Formula & Symmetry & System & Functional & Remark & Result & measured \\
\hline
YPt$_{2}$In & P6$_{3}$/mmc, #194 & - & phonons alone in r²SCAN, at 300 K & - & mean free path of conduction electrons at 300 K with the r2SCAN meta-GGA 6.9 nm & - \\
CaThN$_{2}$ & R$\bar{3}$m, #166 & - & r²SCANh & - & calculated lowest direct bandgap 2.25 eV; calculated energy gap including spin-orbit interaction 1.95 eV; crystallographic density D$_{x}$ 7.42 g/cm3; formation energy with respect to competing phases 13 meV/atom & - \\
beta-GaS & P63/mmc & temperature: 300, carriers: holes, doping: 19 & AMSET in r²SCAN & - & AMSET-calculated hole mobility μ$_{h}$ at 300 K 67 cm2/V·s; Seebeck coefficient calculated with AMSET at 300 K and a hole concentration of 10¹⁹ cm⁻³ 302 uV/K; AMSET-calculated p-type power factor maximized over carrier concentration at 300 K 9.6 μW/(cm K²) & hole mobility 80 cm²/(V s) (295 K) \\
B6 Mn1 O18 Sr6 Y1 & P-1 & - & Boltzmann equation in r²SCAN+U & without scattering by spins & lattice thermal conductivity anisotropy κ$_{max}$/κ$_{min}$ at 300 K (r2SCAN+U, BTE) 1.12; minimum over directions of the lattice thermal conductivity κ$_{l}$ at 300 K from Boltzmann transport using r2SCAN with a Hubbard U correction 1.83 W m⁻¹ K⁻¹; average lattice thermal conductivity at 300 K (r2SCAN+U) 1.93 W m⁻¹ K⁻¹ & - \\
LaNbSi$_{3}$ & P6$_{3}$/mmc, #194 & - & r2SCAN & - & bulk modulus B 120 GPa & - \\
V$_{6}$Cr$_{5}$Al & Immm, #71 & - & r2SCAN & - & crystallographic density D$_{x}$ 6.35 g/cm3; formation energy with respect to competing phases 66 meV/atom; atomisation energy per atom 4.11 eV per atom; total density of states (TDOS) at E$_{F}$ 0.90 per eV per atom & - \\
rock-salt PaN (211) surface & - & - & r2SCAN & - & surface energy σ 2.21 J/m^2 & - \\
Ag$_{2}$InGaO$_{4}$ & P$\bar{3}$m1, #164 & - & HSE06 & - & a-axis lattice thermal conductivity at 300 K (BTE, HSE06) 10.17 W m⁻¹ K⁻¹; lattice contribution to the thermal conductivity along b at 300 K (Boltzmann transport, HSE06 hybrid functional) 10.17 W m⁻¹ K⁻¹; κ$_{L}$,c (300 K, BTE, HSE06) 16.74 W m⁻¹ K⁻¹; phonon mean free path at 50% cumulative lattice thermal conductivity at 300 K (BTE, HSE06) 40.2 nm; average isotopically pure lattice thermal conductivity at 300 K (BTE, HSE06) 12.45 W m⁻¹ K⁻¹; 4ph share of the total scattering rate of heat-carrying phonons at 300 K (HSE06 phonon BTE) 13.4 % & - \\
MgGaVO4 & P4_122 & - & r²SCAN+U & - & calculated lowest direct bandgap 1.55 eV; calculated energy gap including spin-orbit interaction 1.48 eV & - \\
Sc$_{4}$Co$_{3}$Al$_{16}$ & P4/mmm, #123 & - & r2SCAN & - & bulk modulus B 106 GPa & - \\
Li$_{4}$RhH$_{4}$ & I4/m, #87 & - & r2SCAN & - & cell volume per atom 8.8 A^3/atom & volume 9.18 Å³/atom (diffraction) \\
V$_{3}$O$_{5}$ & P2/c, #13 & - & r²SCAN+U & - & max. atomic moment 1.53 Bohr magnetons; saturation magnetization 0.71 T; magnetic energy difference ΔE = E$_{other}$ − E$_{FM}$ (lowest-energy other order) 9 meV per magnetic atom & ordered moment 1.05 μB (for V, 1.5 K, neutron powder diffraction) \\